DFT results

rhombohedral Sc2O3 [R-3c] was studied in GGA-PBE, where its formation energy equals -3.50 eV atom⁻¹. Measurements on Sc2O3 (cubic, Ia-3) find a formation enthalpy of -1909 kJ/mol.
Within r²SCAN, tetragonal Pd2Pb13Bi2 [I4/mmm] is found to have a net magnetization of 0.00 μ_B/atom.
Within HSE, orthorhombic CsNaHg2S3 [Pmm2] is found to have a calculated min. direct gap of 1.66 eV.
orthorhombic TaW2BP2 [Amm2] was studied in GGA-PBE, where its cell volume per atom equals 13.6 Å3/atom.
Within r²SCAN, MgMnNi3Cu [R3m] is found to have a formation energy of -0.12 eV atom⁻¹.
Within r²SCAN+rVV10, monoclinic CsNbMo2S3 [P2_1/m] is found to have a ρ_calc of 5.12 g/cc, an energy above the lowest-energy combination of other phases of 110 meV atom⁻¹, a cohesion energy of 5.09 eV atom⁻¹ and a total DOS at the Fermi energy of 0.49 per eV per atom.
tetragonal TlInSe2 [I4/mcm] was studied in r²SCAN, of the electrons alone, at long wavelengths, where its refractive index equals 2.905 and its Δn equals 0.151. Measurements on TlInSe2 (I4/mcm) find a refractive index of 3.26 (at 1150 nm, along c, Sellmeier fit to earlier ellipsometry data).
Within r²SCAN, tetragonal Mo2MnRu4Sn [P4/mmm] is found to have a ρ_calc of 10.71 g/cc, a cohesion energy of 5.41 eV atom⁻¹ and a total DOS at the Fermi energy of 0.75 per eV per atom.